crystal & space group & system & lab value & theory & remark & result \\
\hline
C$_{27}$H$_{22}$N$_{2}$O & P$\bar{1}$, #2 & pressure: 3 GPa & - & TASK & - & harmonic mean of the directional hole effective masses 1.986 mₑ \\
Ir2Rh3Ag & P3m1 & -0.75% uniaxial strain along [0001] & - & r2SCAN & - & average transverse strain 0.217 % \\
K2AlF6 & P-3m1 & at 20 GPa & - & OFR2 & - & electronic density of states near the Fermi level (within about 0.2 eV) 1.160 states/eV per atom \\
Zn$_{8}$Cd$_{3}$ & C2/m, #12 & - & - & HSE06 & - & electronic density of states near the Fermi level (within about 0.4 eV) 0.263 states/eV per atom \\
Ga$_{2}$RhV$_{5}$ & P$\bar{4}$m2, #115 & - & - & r2SCAN & - & E$_{form}$ -0.40 eV atom⁻¹ \\
Ga$_{2}$Ni$_{2}$S$_{5}$ & P6$_{3}$/mmc, #194 & - & - & rev-vdW-DF2 & - & E$_{form}$ -0.59 eV atom⁻¹ \\
In$_{3}$Sc$_{4}$N$_{7}$ & I4/mmm, #139 & pressure: 12 GPa & - & LDA & doubtful: the gap is so narrow that the bands may be inverted & harmonic mean of the directional hole effective masses 0.478 mₑ \\
MgNbCo2 & Fm-3m & - & - & WC & - & electronic density of states near the Fermi level (within about 0.2 eV) 0.631 states/eV per atom; average Fermi velocity 2.851 10⁵ m/s; spin polarisation near the Fermi level 59.06 %; highest spin magnetic moment among all atomic sites 0.550 μB \\
BaZrN2 & R-3m & -1.6% biaxial strain in the (10-10) plane & unstrained BaZrN2 (P4/nmm): band gap 1.97 eV (polycrystal, optical absorption edge) & PBEsol & - & computed E$_{g}$ 0.00 eV \\
Be2ZnCd5S8 & C2 & - & - & PBEsol & - & E$_{form}$ -0.74 eV atom⁻¹ \\
Ag2ZnSiSe2Te2 & C2 & +2% uniaxial strain along [100] & - & PBEsol & - & total energy per atom referenced to zero strain 1.269 meV/atom; uniaxial normal stress (compression negative) 0.831 GPa \\
Na$_{2}$CN$_{2}$ & C2/m, #12 & - & - & MGGAC & - & harmonic mean of the directional hole effective masses 2.428 mₑ \\
FeV$_{4}$O$_{4}$ & I4/m, #87 & - & - & PBEsol+DMFT & - & largest paramagnetic-state d-shell local moment at long times 2.015 μB; max. d-shell μ$_{inst}$ 2.300 μB \\
Cu$_{4}$Ni$_{5}$Co & P4/mmm, #123 & - & - & r2SCAN & doubtful & spin polarisation near the Fermi level -51.72 % \\
Ba$_{2}$Si$_{3}$O$_{8}$ & P2$_{1}$, #4 & - & volume 15.67 Å³/atom (diffraction) & r2SCAN+D3(BJ)-ATM & - & volume per atom 15.5 Å3/atom \\
Au$_{4}$Hf & I4/mmm, #139 & - & - & SevenNet-l3i5 (machine-learned potential) & - & Hill shear modulus 11.43 GPa; VRH Young's modulus 33.26 GPa; elastic tensor component C$_{11}$ 119.4 GPa; elastic tensor component C$_{12}$ 117.1 GPa; elastic tensor component C$_{13}$ 118.0 GPa; elastic tensor component C$_{33}$ 214.6 GPa \\